MoWS2Se2 (space group P3m1) by PBE+D3(BJ) -> calculated band-gap energy 0.73 eV; vs lab value: MoWS2Se2 (alloy, P63/mmc): optical gap = 1.74 eV (nanostructure, UV-Vis absorbance)
CaSrTi2O6 (space group P4mm) by revPBE -> calculated band-gap energy 1.93 eV
MgO (space group Fm-3m), +0.8% biaxial strain in the (001) plane by PBEsol -> calculated band-gap energy 4.53 eV; vs lab value: unstrained MgO (Fm-3m): band gap = 7.8 eV (direct)
Ge2STe (space group Cm), +2% biaxial strain in the (001) plane by PBE0 -> calculated band-gap energy 1.14 eV
ordered In0.5Al0.5P (space group P3m1) by GLLB-SC -> calculated band-gap energy 2.08 eV; vs lab value: In0.5Al0.5P (zincblende random alloy, F-43m): smallest direct gap = 2.6 eV (film, low-temperature optical absorption)
ordered In0.5Ga0.5P (space group P3m1), -4.5% biaxial strain in the (0001) plane, other dimensions held by GW (G0W0@PBE) -> calculated band-gap energy 1.48 eV; vs lab value: unstrained In0.5Ga0.5P (phase not stated): band gap = 1.8 eV
Mg6S4TeSe (space group P3), -3.6% biaxial strain in the (0001) plane, other dimensions held by PBE0@PBE -> calculated band-gap energy 4.50 eV
Li2Pt (space group P63/mmc) by PBE -> calculated band-gap energy 0.00 eV
Hg5S4Se (space group R3m) by r2SCAN -> calculated band-gap energy 0.00 eV
titanium(IV) oxide (space group P42/nmc), on the lattice of ZrO2 by PBEsol -> calculated band-gap energy 1.66 eV; vs lab value: unstrained TiO2 (anatase, I41/amd): band gap = 3.2 eV
V2TaNbSe8 (space group C2/m) by optB88-vdW -> calculated band-gap energy 0.00 eV
AlBNP (space group P-6m2), +2% uniaxial strain along [11-20], other dimensions held by r2SCAN -> calculated band-gap energy 0.30 eV
LaNiLi (space group P-62m) by PBE+SOC -> calculated band-gap energy 0.00 eV
beta-gallium monoselenide, -0.75% biaxial strain in the (0001) plane by r2SCAN0 -> calculated band-gap energy 2.74 eV; vs lab value: unstrained GaSe (P63/mmc): band gap = 2.0 eV
monoclinic caustic soda, -1.6% uniaxial strain along [001] by GLLB-SC -> calculated band-gap energy 6.93 eV
CdSc2O4 (space group R3m) by PBEsol -> calculated band-gap energy 2.91 eV
BaSrHf2O6 (space group P4/mmm), +6.75% shear strain between [001] and [110] by HSE06@PBE -> calculated band-gap energy 5.07 eV
InGa2P2As (space group P3m1) by HSE06 -> calculated band-gap energy 1.08 eV
SnSiS2Se2 (space group P2/m) by rev-vdW-DF2 -> calculated band-gap energy 0.34 eV
TiFe3O6 (space group R3) by PBE+U -> calculated band-gap energy 0.77 eV
Na3H6TaO7 (space group R3), +2.4% biaxial strain in the (0001) plane, other dimensions held by r2SCAN -> calculated band-gap energy 4.77 eV
HfTiNbN3 (space group Cmmm) by PBEsol -> calculated band-gap energy 0.00 eV
GeSc2Se2Te2 (space group Imm2) by HSE06 -> calculated band-gap energy 0.53 eV
In3Ga3NAs5 (space group Pm) by HSE06 (remark: doubtful: the step to a band edge, which was taken from another method's bands, may not hold here) -> calculated band-gap energy 0.00 eV